Simulation summary

When NiGeF4 (Pmn21) is calculated with GGA-PBEsol (remark: doubtful), the lattice constant b is 5.788 Å and the lattice constant c is 5.135 Å.
When Y4FeZn3 (P4/mmm) is calculated with PET-OMat-S (machine-learned potential), the formation energy is -0.24 eV/atom.
We ran optB88-vdW on IrNi₇ (Fm3̄m) and found that its volume is 11.4 Å³/atom.
When Hf3Co2Pd2Si5 (Pmm2) is calculated with BEEF-vdW, the volume is 16.7 Å³/atom.
When CsSr₂BiO₅ (Immm) (on the lattice of RbSr2BiO5) is calculated with HSE, the mean distance to the nearest neighbour is 2.286 Å and the mean distance from the Cs site to its 10 nearest neighbours is 3.186 Å.
When XA-type Fe₂CoSi (+1% biaxial strain in the (001) plane) is calculated with PET-OMat-S (machine-learned potential), the volume is 11.1 Å³/atom.
We ran r²SCAN on Ir3Al (I4/mcm) and found that its density of states within about 0.2 eV of the Fermi level is 0.684 states/eV per atom.
When C7H9N (C2/c) (at 3 GPa) is calculated with PET-MAD-S 1.6+D3(BJ) (machine-learned potential) (remark: without LO-TO splitting), the highest zone-center phonon frequency is 3174 cm-1.
When CdInPS (R3m) is calculated with HSE, the calculated band gap is 1.60 eV.
We ran r²SCAN on LiCa₂RuO₆ (I4/m) (-0.8% uniaxial strain along [110]) and found that its net magnetic moment is 0.10 μB/atom.
We ran r2SCAN+D3(BJ) on C₁₄H₁₄N₄O₄ (P1̄) and found that its volume is 9.1 Å³/atom. Measurements on it find a volume of 9.93 Å³/atom (298 K, diffraction).
We ran mBJ on CsAs4N3O6 (P6/mmm) (+1.8% shear strain between [1-100] and [11-20]) (remark: doubtful) and found that its hole mass (harmonic mean over directions) is 2.774 m_e.
We ran r²SCAN on ytterbium oxysulfide (P3̄m1) (at 6 GPa) and found that its volume is 14.7 Å³/atom.
When MgZnO₂ (C2/m) (+3% biaxial strain in the (001) plane) is calculated with r²SCAN, the mean electron effective mass is 0.28 m_e.
When W₂Pd₂AgAu (Imma) is calculated with EAM (force field), the lowest optical phonon at the zone centre (negative if imaginary) is 49.00 cm⁻¹.
When Ni3Sn (I4/mmm) is calculated with r²SCAN, the volume is 12.6 Å³/atom. As measured, Ni3Sn (Fm-3m) has a volume of 13.37 Å³/atom (diffraction).